Simulation summary

crystal & space group & case & method & remark & result & experiment \\
\hline
zinc blende InP & F$\bar{4}$3m & - & GGA-PBEsol & without LO-TO splitting & top optical phonon 299 cm⁻¹ & highest zone-centre phonon 302 cm⁻¹ (zinc blende, confocal micro-Raman) \\
AlGaP$_{2}$ & P3m1 & (11$\bar{2}$0)-plane biaxial strain: -1.2% & GGA-PBE & doubtful & mean electron mass 0.30 electron masses & - \\
TiO$_{2}$ & P3$_{1}$21 & biaxially strained by +3.6% in the (0001) plane, cell otherwise fixed & Buckingham (force field) & - & energy relative to the unstrained cell 25.29 meV/atom; mean in-plane stress, positive in tension 4.977 GPa & - \\
ZnCd$_{2}$SSe$_{2}$ & Cm & (100)-plane biaxial strain: -1% & r²SCAN & - & energy relative to the unstrained cell 1.379 meV/atom; mean in-plane stress, positive in tension -0.765 GPa & - \\
rock-salt LaSe & Fm-3m & - & PET-OMAD-S (machine-learned potential) & - & energy of formation -1.9 eV per atom & formation enthalpy -398.5 kJ/mol (298 K) \\
NaCs$_{2}$SbCl$_{6}$ double perovskite & - & - & GGA-PBEsol & without LO-TO splitting & top optical phonon 275 cm⁻¹ & - \\
NiMg$_{2}$ & I4/mcm & - & TPSS & doubtful: it includes the strain energy of another functional's geometry & energy relative to the P6222 structure 3.64 meV/atom & - \\
MoSTe & P-3m1 & -0.8% biaxial strain in the (0001) plane & LDA & - & volume 20 Å³ per atom & - \\
SrAs$_{2}$O$_{6}$ & P$\bar{3}$1m & P = 4 GPa & PET-OMat-S (machine-learned potential) & - & lowest optical phonon at the zone centre (negative if imaginary) 128.9 cm⁻¹ & - \\
CrHf$_{2}$N$_{3}$ & P$\bar{3}$m1 & biaxially strained by +4.5% in the (0001) plane, cell otherwise fixed & GGA-PBE & - & mean distance to the nearest neighbour 2.258 Å; longest distance from Hf to its first shell of neighbours 2.336 Å & - \\
ZnSnCSe & I212121 & - & PBE+D3 & - & energy of formation 0.3 eV per atom & - \\
GeSi2O6 & C222 & -1.5% biaxial strain in the (001) plane & SevenNet-0 (machine-learned potential) & - & energy relative to the unstrained cell 2.466 meV/atom; mean in-plane stress, positive in tension -1.754 GPa & - \\
GaInN$_{2}$ & Cm & - & MACE-MPA-0 (machine-learned potential) & - & energy of formation -0.2 eV per atom & - \\
CdZnBe$_{10}$O$_{12}$ & P1 & (010)-plane biaxial strain: +2% & MACE-MPA-0 (machine-learned potential) & - & volume 8 Å³ per atom & - \\
anatase-type SnO$_{2}$ & I4$_{1}$/amd & - & GGA-PBE & - & calculated band gap 1.3 eV & SnO2 (rutile, P42/mnm): band gap 3.5 eV \\
GaAgSSe & - & ultrathin sheet & BLYP & doubtful & work function 4.8 eV & - \\
Zr$_{5}$TiN$_{6}$ & P$\bar{6}$m2 & - & optB88-vdW & - & calculated band gap 0.0 eV & - \\
AlGa$_{2}$InSb$_{4}$ & R3m & - & GGA-PBEsol & doubtful & elastic constant C44 23.83 GPa; Poisson's ratio (Hill average) 0.282; Vickers hardness (empirical estimate) 3.785 GPa; longitudinal speed of sound in a polycrystal 3.960 km/s; transverse speed of sound in a polycrystal 2.181 km/s; elastic Debye temperature 232.2 K & - \\
Ga$_{2}$Te$_{5}$ & I4/m & - & optB88-vdW & - & hole mass (harmonic mean over directions) 0.293 m_e & - \\
WZrC$_{2}$ & P4/mmm & in the ZrTaC$_{2}$ lattice & GGA-PBEsol & - & elastic Debye temperature 604.1 K & - \\
NiRhCo$_{2}$P$_{2}$ & P$\bar{6}$2m & - & GGA-PBEsol & - & largest spin moment on one atom 0.401 μB & - \\
WTaCN & Cm & +4.5% uniaxial deformation along [010], cell otherwise fixed & GGA-PBEsol & - & density of states at the Fermi level 0.103 states/eV per atom; energy relative to the unstrained cell 41.21 meV/atom; uniaxial stress, positive in tension 26.54 GPa & - \\
Ga$_{4}$MgCdO$_{8}$ & F$\bar{4}$3m & (001)-plane biaxial strain: +2% & PBE+D3 & - & mean electron mass 0.24 electron masses & - \\
Sc2O3 & P-3m1 & - & GGA-PBE & without LO-TO splitting & top optical phonon 534 cm⁻¹ & Sc2O3 (Ia-3): highest zone-centre phonon 669 cm⁻¹ (powder, Raman) \\
WTaC$_{2}$ & P4/mmm & - & WC & - & density of states within about 0.2 eV of the Fermi level 0.405 states/eV per atom; mean Fermi velocity 8.287 10⁵ m/s & - \\
Sn$_{2}$Zn$_{2}$Ti$_{2}$Zr & Fmmm & (010)-plane biaxial strain: -2% & GGA-PBE & - & energy relative to the unstrained cell 12.40 meV/atom; mean in-plane stress, positive in tension -5.303 GPa & - \\
Ni$_{3}$Fe$_{6}$BaAs$_{5}$ & P6$_{3}$/mmc & - & GGA-PBE & - & largest spin moment on one atom 2.050 μB & - \\
MoZrS$_{4}$ & P$\bar{6}$m2 & - & GFN1-xTB (tight binding) & doubtful: it relaxed to a cell whose proportions differ from the given one's by over 8% & volume 19 Å³ per atom & - \\
HfZrTi2Si4 & Pm & - & RPBE & - & density of states within about 0.2 eV of the Fermi level 0.297 states/eV per atom & - \\
B$_{3}$Nb$_{3}$N$_{8}$ & P$\bar{6}$ & - & GGA-PBEsol & - & volume 11 Å³ per atom & - \\
NbW3S2Se6 & Cm & +1.6% biaxial strain in the (001) plane, other dimensions held & GFN1-xTB (tight binding) & - & calculated band gap 0.0 eV & - \\
NbZrTi$_{2}$Ge$_{2}$Si$_{6}$ & C222 & (010)-plane biaxial strain: -0.8% & GGA-PBEsol & - & volume 15 Å³ per atom & - \\